Simulation summary

crystal  space group  case  theory  remark  result  observed
hexagonal SrAl intermetallic  P63/mmc  -  r2SCAN  -  lattice parameter a 4.502 Å; cell length c 16.96 Å; mass per unit volume 2.557 g/cm3; mean distance to the closest neighbouring atom 3.030 Å  SrAl (phase not stated): density 2.782 g/cm³ (X-ray density)
rhombohedral Pb4SnSTe4  R3m  -  LDA  -  enthalpy of formation -0.4 eV atom⁻¹  -
monoclinic zirconium molybdate  C2/c  -0.8% uniaxial strain parallel to [010]  PBEsol  -  V/N 13 Å³/atom  unstrained ZrMo2O8 (C2/c): volume 13.00 Å³/atom (diffraction)
hexagonal titanium palladium germanide (TiPdGe)  P-62m  -  HSE06  -  DOS within ~0.2 eV of EF 0.242 states/eV per atom  -
orthorhombic MgRuZn intermetallic  Imma  -  LDA  -  DOS within ~0.2 eV of EF 0.493 states/eV per atom  -
tetragonal LaAuZn2Sn intermetallic  I4mm  fixed SrAuZn2Sn cell  r2SCAN  -  phonon-limited basal-plane resistivity at 300 K 28.04 micro-ohm cm; phonon-limited electrical resistivity ρc at 300 K 33.86 micro-ohm cm; e-ph coupling constant 0.616; average distance an electron travels between collisions at 300 K 5.848 nm  -
tetragonal strontium calcium ruthenium phosphide (Sr3CaRu4P4)  I4mm  -  HSE06  -  calculated energy gap 0.0 eV  -
AgNO3  P21212  -  PBEsol  -  energy relative to the R3c phase 19.67 meV per atom  -
tetragonal Ru2Ni intermetallic  I4/mmm  -  MACE-MPA-0 (machine-learned potential)  without LO-TO splitting  ω_max(Γ) 216 cm-1  -
Hf2TaNbC4  Pmm2  -  PBEsol  -  bulk resistivity at room temperature 21 micro-ohm cm  -
trigonal ordered Ga0.875Al0.125S  P3m1  -  rVV10  -  lowest optical phonon frequency at Γ (imaginary shown as negative) 15.34 cm-1  -
tetragonal strontium rhodium silicide (SrRhSi6)  P4/mmm  fixed SrRhAl6 cell  WC  doubtful: a control may not isolate what it is meant to, or may not be quite as described  DOS within ~0.2 eV of EF 0.332 states/eV per atom  -